Calculated properties

Compound & Symmetry & Functional & Formation energy [eV/atom] & experiment \\
\hline
RhTe & P4/nmm & vdW-DF-cx & -0.22 & - \\
CaC6 & Cmmm & r2SCAN meta-GGA & -0.01 & - \\
NbTaBaO6 & P-3 & r2SCANh & -3.20 & - \\
WTa3Na2K2O12 & R3m & r2SCAN meta-GGA & -2.74 & - \\
NbMo7AsSe & P4mm & r2SCAN+D4 & -0.14 & - \\
HgZn7Te8 & F-43m & HSE06 hybrid DFT & -0.57 & - \\
Y2NiRh & Fm-3m & DFT (PBEsol) & -0.58 & - \\
ZnSc2B6 & R-3m & r2SCAN meta-GGA & -0.48 & - \\
Sr3SnS4 & R3m & r2SCAN meta-GGA & -1.97 & - \\
double perovskite CrFeBi2O6 & - & r2SCAN+U & -1.69 & - \\
BP & P6_3mc & HSE06 hybrid DFT & -0.49 & BP (F-43m): formation enthalpy = -115 kJ/mol, or -0.598 eV per atom (give or take 0.024, from β-rhombohedral boron and white phosphorus, at 298 K, by fluorine combustion calorimetry) \\
TcTaSi & Ima2 & r2SCAN meta-GGA & -0.67 & - \\
KSi2 & P-3m1 & optB86b-vdW & -0.01 & - \\
Co6Mn5Ge & Immm & r2SCAN meta-GGA & -0.17 & - \\
Re4TiN3 & P6_3/mmc & r2SCAN meta-GGA & -0.51 & - \\
CuAgSb2Se4 & P2_1/m & r2SCAN meta-GGA & -0.23 & - \\
Ca2NiSbO6 & P-1 & r2SCAN+U & -2.23 & - \\
Ti2DyLaO5S2 & I4mm & r2SCANh & -3.23 & - \\
CoTa4Si & P4/mbm & r2SCAN meta-GGA & -0.42 & - \\
SnZnHg2Cs2Sb4 & Pmn2_1 & HSE06 hybrid DFT & -0.28 & - \\
chalcopyrite LiInTe2 & I-42d & HSE06 hybrid DFT & -0.77 & - \\
Bi3PbTl4 & Pmm2 & r2SCAN meta-GGA & 0.00 & - \\
Ti3InN2 & P6_3/mmc & r2SCAN meta-GGA & -1.45 & - \\
AgBiO2 & Pca21 & HSE06+D3 & -0.68 & - \\